With HSE06@PBE, we obtain for trigonal Na6S5O (P31m) (-1% biaxial strain in the (0001) plane) a calculated smallest direct gap of 2.521 eV.
With rVV10, we obtain for Ge2BiSbS5 (R3m) a volume of 25 Å³/atom.
With PBE, we obtain for rhombohedral CsGeBr3 (R3m) (-2% biaxial strain in the (0001) plane) (remark: doubtful) a mean electronic relative permittivity of 4.109 and a long-wavelength refractive index (mean over directions) of 2.027.
Calculations on monoclinic SbAl5PAs5 (Cm) with MACE-MPA-0 (machine-learned potential) yield a shear modulus (Hill average) of 21.68 GPa, a Young's modulus (Hill average) of 58.98 GPa, a Poisson's ratio (Hill average) of 0.360, a longitudinal speed of sound in a polycrystal of 5.072 km/s, a transverse speed of sound in a polycrystal of 2.370 km/s and an elastic Debye temperature of 276.4 K.
With PBEsol, we obtain for trigonal PdTe2 (P-3m1) a density of states within about 0.2 eV of the Fermi level of 0.463 states/eV per atom and a mean Fermi velocity of 7.116 10⁵ m/s.
Calculations on tetragonal La2Ag2Ti3O10 (I4/mmm) (at 2.5 GPa) with LDA yield a volume of 12 Å³/atom. Experimentally, La2Ag2Ti3O10 (I4/mmm) at ambient pressure has a volume of 12.43 Å³/atom (diffraction).
Calculations on tetragonal PtNi3AuZn3 (P-4m2) (+1.6% biaxial strain in the (100) plane, other dimensions held) with LDA (remark: doubtful: the average over energy may be far from the value at the Fermi level itself, and can even change the other way) yield a density of states within about 0.2 eV of the Fermi level of 0.691 states/eV per atom.
With PBEsol, we obtain for Ge2N2O (Cmc21) (+1.6% biaxial strain in the (001) plane) a volume of 14 Å³/atom. Experimentally, unstrained Ge2N2O (Cmc21) has a volume of 13.68 Å³/atom (diffraction).
With GFN1-xTB (tight binding), we obtain for TiMoS4 (P-6m2) (-1% uniaxial strain along [1-100]) (remark: doubtful: it relaxed to a cell whose proportions differ from the given one's by over 8%) a volume of 18 Å³/atom.
With SevenNet-0 (machine-learned potential), we obtain for YInGa6N8 (C2/m) a formation energy of -0.2 eV/atom.
Calculations on cubic CoFe (Fd-3m) with r2SCAN yield a spin polarisation near the Fermi level of -69.10 % and a largest spin moment on one atom of 2.724 μB. In the lab, CoFe (ordered CsCl type, Pm-3m) shows an ordered moment of 3.05 μB (for Fe, approximate).
Calculations on rhombohedral Ta2WCo9 (R3m) with EAM (force field) yield a lowest optical phonon at the zone centre (negative if imaginary) of 65.88 cm⁻¹.
Calculations on tetragonal NaLaSn2O6 (I-42m) (-2% biaxial strain in the (110) plane) with MACE-MPA-0 (machine-learned potential) yield a volume of 13 Å³/atom.
With PBE, we obtain for tetragonal BaMgAs (I4/mmm) a formation energy of -0.3 eV/atom.
With PBE, we obtain for tetragonal YNbO4 (P4/nbm) (remark: doubtful: it includes the strain energy of another functional's geometry) a formation energy of -3.2 eV/atom.
With PBE, we obtain for tetragonal CdZn2O3 (I-4m2) a formation energy of -1.3 eV/atom.
Calculations on WMo3Se8 (P-6m2) with PBE0 yield a calculated band gap of 1.9 eV.
With PET-MAD-S 1.6 (machine-learned potential), we obtain for tetragonal Sc2AlN3 (I4/mmm) a volume of 10 Å³/atom.
Calculations on orthorhombic NbMoN2 (Imm2) (-1.5% biaxial strain in the (001) plane) with MACE-MPA-0 (machine-learned potential) yield a volume of 10 Å³/atom.
With MACE-MPA-0 (machine-learned potential), we obtain for monoclinic Nb2TiVO8 (Cm) (-1.6% biaxial strain in the (001) plane) a volume of 13 Å³/atom.
With revTPSS, we obtain for V3W4N7 (P3m1) a density of states within about 0.4 eV of the Fermi level of 0.432 states/eV per atom.
With LDA, we obtain for trigonal Ge2Al2S5 (P-3m1) a lowest optical phonon at the zone centre (negative if imaginary) of -48.59 cm⁻¹.
With PBE, we obtain for trigonal NbWAl10 (P312) (+1.5% biaxial strain in the (0001) plane) a lattice constant a of 5.031 Å, a lattice constant c of 8.905 Å, a density of 4.650 g/cm³, a mean distance to the nearest neighbour of 2.772 Å, a shortest distance from Nb to its first shell of neighbours of 2.805 Å and a longest distance from Nb to its first shell of neighbours of 2.904 Å.
Calculations on Ga2InBAs4 (Pm) (+1.2% biaxial strain in the (001) plane) with r2SCAN yield a longest distance from B to its first shell of neighbours of 2.312 Å and a strain normal to the (001) plane of -0.657 %.